First-principles data

| crystal | space group | theory | result | experiment |
|---|---|---|---|---|
| calcium chromium germanide (CaCr2Ge2) | Fddd | DFT-PBE | V/N 19.8 Å³/atom | - |
| half-Heusler ScPtSb | - | AM05 | min. optical phonon freq. at Γ (imag. as negative) 157.8 1/cm | - |
| potassium lanthanum titanium oxide (KLaTi2O6) | I-42m | hybrid DFT (HSE06) | calculated electronic band gap 3.48 eV | - |
| copper indium oxide | P4mm | DFT-PBE | V/N 13.4 Å³/atom | CuInO2 (R-3m): volume = 13.60 Å³/atom (diffraction) |